At the r2SCANh level, rock-salt cadmium monoxide (remark: of the electrons alone, at long wavelengths) shows a refractive index of 2.30 and a birefringence of 0.000. When it is measured, the refractive index is 2.49 (at 670.8 nm, 298 K).

According to r2SCAN+D3, C14 YOs2 [P63/mmc] has a spin moment of Os of 0.00 μB.

At the rev-vdW-DF2 level, orthorhombic Cs2HgSn3S8 [P212121] shows a volume of 30.3 Å³ per atom. Experimentally, it has a volume of 30.25 Å³/atom (293 K, diffraction).

At the B3LYP level, chalcopyrite copper aluminum selenide shows a calculated least direct gap of 2.43 eV. In experiments on it, the band gap is 2.7 eV (chalcopyrite, 298 K).

According to r2SCAN+U, harmonic, spinel zinc cobaltite has a highest phonon at Γ with LO-TO splitting of 730 cm⁻¹.

According to PET-OMat (a learned potential that was trained on PBE), at its own relaxed structure and not DFT's, Co2FeGa [Fm-3m] has a formation energy of -0.22 eV per atom. As measured, it has a formation enthalpy of -103.2 kJ/mol (powder, 298 K, high-temperature direct synthesis calorimetry).

According to r2SCAN, pyrope garnet Mg3Al2Si3O12 has an isotropic shear modulus of 93.7 GPa, an isotropic Young's modulus of 239 GPa, an isotropic Poisson's ratio of 0.273, an elastic constant C11 of 302 GPa, an elastic constant C12 of 112 GPa and an elastic constant C13 of 112 GPa. Experimentally, it has a shear modulus of 90 GPa (garnet, 298 K), a Poisson's ratio of 0.274 (295 K, Voigt-Reuss-Hill average of measured elastic constants), a C11 of 296.2 GPa (garnet, Brillouin scattering) and a C12 of 111 GPa (pyrope, single crystal, 298 K, adiabatic).

At the r2SCAN level, tetragonal strontium tungsten oxide (geometry from r2SCAN plus rVV10 nonlocal correlation) shows an electronic permittivity of 3.39.

At the r2SCAN+D4 level, cubic Ni2VGa [Fm-3m] shows a volume of 11.7 Å³ per atom. In experiments on it, the volume is 12.23 Å³/atom (diffraction).

At the r2SCANh level, orthorhombic CeNiC2 [Amm2] shows a lattice constant a of 3.905 Å, a lattice constant b of 4.520 Å and a lattice constant c of 6.085 Å. In experiments on it, a = 3.875, b = 4.548, c = 6.16 Å (orthorhombic CeNiC2-type, 300 K, Amm2 setting, powder XRD, on the paper's own axes).

At the optB88-vdW level, ferberite (ferrous tungstate) [P2/c] (remark: in its own antiferromagnetic order) shows a magnetic moment of 0.00 μB per atom.

At the AM05 level, B2 LuIr [Pm-3m] shows a lattice constant a of 3.312 Å. Experiment gives it a = 3.332 Å (CsCl type).

According to B3LYP, monazite europium orthophosphate has a formation energy of -2.92 eV per atom. Experiment gives it a formation enthalpy of -1870 kJ/mol (powder, 298 K, oxide melt solution calorimetry).

At the vdW-DF2 level, cubic sodium bromate (NaBrO3) [P213] shows a volume of 15.7 Å³ per atom. As measured, it has a volume of 15.09 Å³/atom (diffraction).

According to revPBE+D3, cubic trieuropium tetrasulfide (Eu3S4) [I-43d] has a lattice constant a of 8.420 Å. Experiment gives it a = 8.532 Å (Th3P4 type).

According to optB88-vdW, AlI3 [P21/c] has a formation energy of -0.68 eV per atom. Experimentally, it has a formation enthalpy of -75 kcal/mol (298 K).

At the LAK level, trigonal trimagnesium diantimonide (Mg3Sb2) [P-3m1] shows a lattice constant a of 4.611 Å and a lattice constant c of 7.305 Å. As measured, it has a = 4.562, c = 7.229 Å (trigonal, CaAl2Si2-type, 299.45 K, synchrotron powder XRD).

At the revPBE level, cubic aluminium antimonide (AlSb) [F-43m] shows an isotropic shear modulus of 28.9 GPa, an isotropic Young's modulus of 72.0 GPa, an isotropic Poisson's ratio of 0.245, an elastic constant C11 of 74.5 GPa, an elastic constant C12 of 33.2 GPa and an elastic constant C13 of 33.2 GPa. As measured, it has a shear modulus of 31.1 GPa (zincblende, isotropic polycrystal average), a Young's modulus of 79.4 GPa (zincblende, isotropic polycrystal average), a Poisson's ratio of 0.268 (isotropic average of measured elastic constants), a C11 of 89.39 GPa (sphalerite, 300 K, ultrasonic wave propagation) and a C12 of 44.3 GPa (cubic ZnS structure).

At the rVV10 level, wurtzite-stannite copper cadmium germanium sulfide [Pmn21] shows a volume of 20.7 Å³ per atom. Experiment gives it a volume of 19.85 Å³/atom (diffraction).

According to r2SCANh, TbScO3 [Pnma] (on the r2SCAN structure) (remark: 4f levels left out) has a calculated band gap of 6.03 eV. Measurements on TbScO3 (Pnma) find a band gap of 5.61 eV (film, ellipsometry).

At the SCAN, Reuss's bound, as under hydrostatic pressure level, alpha-quartz-type gallium(III) arsenate [P3121] shows a bulk modulus of 37 GPa.

According to B3LYP, monoclinic LiCrGe2O6 [P21/c] has a bulk modulus of 99 GPa.

According to B3LYP, wolframite-type manganese(II) molybdate has a spin moment of Mn of 4.13 μB.

At the revPBE+D3 level, B20 iron monosilicide shows a volume of 10.5 Å³ per atom.